LDA (VWN) predicts that ordered NbWS3.5Se0.5 in P3m1 has a density of states within about 0.4 eV of the Fermi level of 0.378 states/eV per atom.

DFT-r2SCAN predicts that V4AlB5 in Amm2 (at 4.5 GPa) has a density of states within about 0.2 eV of the Fermi level of 0.438 states/eV per atom.

DFT-PBEsol gives MgFeMnV in F-43m (remark: doubtful) a bulk modulus of 145 GPa.

DFT-r2SCAN predicts that ordered SnCdSe0.5Te1.5 in R-3m has a volume of 28.8 Å³ per atom.

SevenNet-l3i5 (machine-learned potential) predicts that Al4Pt2Ti in R-3m (ε_biax = -0.75% in the (11-20) plane) has a volume of 15.8 Å³ per atom.

DFT-r2SCAN predicts that orthorhombic CuSrO2 (+1% uniaxial strain parallel to [010]) has a lattice constant a of 3.376 Å, a lattice constant b of 11.41 Å, a lattice constant c of 5.612 Å, a density of 5.627 g/cm³, a mean distance to the nearest neighbour of 2.105 Å and a shortest distance from O to its first shell of neighbours of 1.936 Å. In the lab, CuSrO2 (orthorhombic, zigzag Cu-O chains, Cmcm) shows a = 3.574, b = 16.332, c = 3.911 Å (powder X-ray diffraction, on the paper's own axes). In the lab, unstrained CuSrO2 (Cmcm) shows a density of 5.32 g/cm³ (single crystal, X-ray density).

optB86b-vdW gives Sn2CoFeLa6 in I4mm a density of states within about 0.2 eV of the Fermi level of 0.691 states/eV per atom.

MACE-MPA-0 (machine-learned potential) gives IrKSe2 in R-3m (using the KIrS2 cell parameters) a bulk modulus of 101 GPa.